## PdPtNi$_{6}$ [No. 123]
PET-OMat-S (machine-learned potential) results
elastic constant C44: 113.4 GPa

## WReS$_{4}$ [No. 187]
PBE+D3(BJ) results
volume: 17.1 Å³/atom

## CdPSe3 [R-3], +2% biaxial strain in the (0001) plane, other dimensions held
PET-OMAD-S+D3(BJ) (machine-learned potential) results
energy relative to the unstrained cell: 6.391 meV/atom
mean in-plane stress, positive in tension: 2.190 GPa

## Rb2IrF6 [P-3m1]
GGA-PBEsol results
remark: doubtful: it includes the strain energy of another functional's geometry
formation energy: -2.19 eV/atom

## CsKTeCl6 [F-43m], +4.5% biaxial strain in the (111) plane
GGA-PBE results
hole mass (harmonic mean over directions): 2.621 m_e
energy relative to the unstrained cell: 3.211 meV/atom
mean in-plane stress, positive in tension: 0.547 GPa

## ZrSi3O8 [P3], +1.6% uniaxial strain along [0001], other dimensions held
r²SCAN results
calculated smallest direct gap: 5.558 eV

## Dy$_{2}$CrGe$_{2}$ [No. 12]
GGA-PBE results
lattice constant a: 11.02 Å
lattice constant b: 4.238 Å
lattice constant c: 10.22 Å
β of the conventional cell: 118.1 °

## Zr$_{2}$FePt$_{3}$ [No. 166]
GGA-PBEsol results
net magnetic moment: 0.30 μB/atom

## Pd$_{3}$Ag$_{3}$Sn$_{2}$ [No. 25], +3% biaxial strain in the (001) plane
MACE-MPA-0 (machine-learned potential) results
volume: 18.2 Å³/atom

## CdPdAl$_{2}$ [No. 225]
revPBE results
density of states within about 0.2 eV of the Fermi level: 0.582 states/eV per atom
mean Fermi velocity: 7.519 10⁵ m/s

## PbSiCSn [No. 160]
vdW-DF-cx results
remark: doubtful: it includes the strain energy of another functional's geometry
formation energy: 0.19 eV/atom

## Cu$_{2}$InAlO$_{4}$ [No. 44], -0.5% biaxial strain in the (100) plane
GGA-PBE results
remark: doubtful
hole mass (harmonic mean over directions): 3.208 m_e

## Al$_{2}$PAs [No. 8]
r²SCAN+D3(BJ) results
calculated smallest direct gap: 2.159 eV

## HgZnSSe [No. 160]
GGA-PBE results
lattice constant a: 4.147 Å
lattice constant c: 20.32 Å
density: 6.206 g/cm³
mean distance to the nearest neighbour: 2.447 Å

## GeSi3 [R3m]
GW (G0W0 from PBE) results
calculated smallest direct gap: 1.781 eV

## GeSb$_{2}$STe$_{3}$, nanosheet, +1.6% uniaxial strain along a shortest lattice vector, other dimensions held
GGA-PBEsol results
remark: doubtful
ionization energy: 4.50 eV

## NaBiTi$_{2}$O$_{6}$ [No. 99]
LDA results
remark: doubtful
mean electron effective mass: 0.78 m_e

## WMoS$_{2}$Se$_{2}$ [No. 156]
GGA-PBE results
mean electron effective mass: 0.54 m_e

## Pb$_{2}$HfTiO$_{6}$ [No. 38]
r²SCAN+rVV10 results
remark: doubtful
mean electron effective mass: 1.22 m_e

## IrBr$_{3}$, nanosheet
GGA-PBE results
lowest optical phonon at the zone centre (negative if imaginary): 75.03 cm⁻¹

## ScNbTe$_{2}$ [No. 164]
revPBE results
density of states within about 0.2 eV of the Fermi level: 0.488 states/eV per atom
mean Fermi velocity: 2.653 10⁵ m/s

## TiAs [No. 225], on the lattice of ZrAs
LDA results
bulk modulus: 63 GPa

## Li$_{4}$OI$_{2}$, nanosheet, +0.75% biaxial strain in its plane
HSE results
ionization energy: 6.68 eV

## Eu$_{2}$CoC$_{4}$ [No. 72]
PBE+U results
formation energy: 0.04 eV/atom

## InGa$_{3}$O$_{6}$ [No. 8], at 6 GPa
GGA-PBEsol results
calculated smallest direct gap: 1.955 eV
observed: In0.5Ga1.5O3 (alloy, monoclinic beta-Ga2O3 type (dominant), C2/m): band gap 4.55 eV (film)

## MnFeNi$_{6}$ [No. 123], +1.5% biaxial strain in the (001) plane
LDA results
calculated band gap: 0.00 eV

## YScIn$_{2}$N$_{4}$ [No. 8]
GGA-PBEsol results
hole mass (harmonic mean over directions): 0.559 m_e

## NiCuSn2 [P-6m2]
GGA-PBEsol results
formation energy: -0.20 eV/atom

## Pt$_{3}$NiGeSi$_{3}$ [No. 6], at 16 GPa
GGA-PBEsol results
density of states within about 0.2 eV of the Fermi level: 0.253 states/eV per atom

## Ba$_{3}$ZrTi$_{2}$O$_{9}$ [No. 25], +3.6% biaxial strain in the (001) plane
GLLB-SC results
mean electron effective mass: 1.25 m_e

## ScAgO3 [P63cm]
MACE-MPA-0 (machine-learned potential) results
remark: without LO-TO splitting
highest zone-center phonon frequency: 582 cm-1

## α-cristobalite GeO$_{2}$ [No. 92], -0.5% uniaxial strain along [110]
GGA-PBEsol results
volume: 14.8 Å³/atom
observed: unstrained GeO2 (P42/mnm): volume 9.23 Å³/atom (diffraction)